Computed values

Compound & Space group & System & Theory & Remark & Average volume per atom [Å³/atom] & experimental value \\
\hline
Ti2CuAl3 & R-3m & +0.75% biaxial strain in the (11-20) plane & EAM (force field) & doubtful: it relaxed to a cell whose proportions differ from the given one's by over 8% & 16.3 & - \\
Tl3VO4 & Imm2 & - & SG4 & - & 19.2 & - \\
trigonal TiWNbC3 & P3m1, trigonal & - & SevenNet-l3i5 (machine-learned potential) & - & 10.7 & - \\
Mg3Zn2Te5 & I-4m2 & +2.25% uniaxial strain along [001] & DFT-LDA & - & 30.8 & - \\
pilsenite (Bi4Te3) & - & at 1.5 GPa & r2SCAN+D4 & - & 33.8 & Bi4Te3 (R-3m) at ambient pressure: volume = 34.22 Å³/atom (diffraction) \\
zinc-blende ZnSe & F-43m & +1% uniaxial strain along [110] & SCAN & - & 22.5 & unstrained ZnSe (F-43m): volume = 22.55 Å³/atom (diffraction) \\
Al4InP4Sb & I-4 & - & GGA-PBEsol & - & 22.9 & - \\
hexagonal YScCTe & P63mc, hexagonal & - & PET-MAD-S 1.6 (machine-learned potential) & - & 20.2 & - \\